Computed values

* ZrO$_{2}$ in Pca2$_{1}$, -2.4% [100] uniaxial strain: r²SCAN a 5.161 Å, length of lattice vector b 5.115 Å, c lattice constant 5.124 Å, ρ$_{calc}$ 6.051 g/cc, mean NN distance 2.074 Å, shortest bond length from Zr to its first coordination sphere 2.045 Å; vs measured: ZrO2 (Pca21): a = 5.26, b = 5.068, c = 5.077 Å (diffraction, on the paper's own axes); unstrained ZrO2 (monoclinic, P21/c): density 5.89 g/cm³ (298 K)
* Au$_{5}$Bi in R32, uniaxial ε_[1$\bar{1}$00] = +1.6%, ε$_{⊥}$ = 0: GGA-PBE DOS near E$_{F}$ (about ±0.2 eV) 0.260 states/eV per atom, strain energy E$_{s}$ 1.390 meV per atom, σ$_{uniaxial}$ (tensile > 0) 1.377 GPa
* C in Fd$\bar{3}$m, +3% [001] uniaxial strain: PET-MAD-S 1.6 (machine-learned potential) volume 5.8 Å^3/atom; vs measured: unstrained C (Fd-3m): volume 5.67 Å³/atom (diffraction)
* HfO$_{2}$ in P4$_{2}$/nmc: SevenNet-0+D3(BJ) (machine-learned potential) volume 11.0 Å^3/atom; vs measured: HfO2 (P21/c): volume 11.53 Å³/atom (diffraction)
* ordered In$_{0.5}$Ga$_{0.5}$Se in P$\bar{6}$m2: PBE+D3(BJ) G$_{Hill}$ 17.55 GPa, E$_{VRH}$ 43.86 GPa, elastic modulus C$_{11}$ 76.17 GPa, elastic modulus C$_{12}$ 23.00 GPa, elastic modulus C$_{13}$ 11.95 GPa
* BaMnSb$_{2}$ in I4/mmm, +2.4% biaxial strain parallel to (100): GGA-PBEsol volume 29.6 Å^3/atom; vs measured: unstrained BaMnSb2 (I4/mmm): volume 31.22 Å³/atom (diffraction)
* W2SSeTe2 in P3m1: r²SCAN+D3(BJ) (remark: without LO-TO splitting) maximum zone-center phonon frequency (no LO-TO splitting) 395 cm^-1
* ordered Cd$_{0.5}$Zn$_{0.5}$Br$_{2}$, two-dimensional structure, in the CdZnCl$_{4}$ lattice: GGA-PBE (remark: doubtful) m$_{h}$* (harmonic average over directions) 0.719 m_e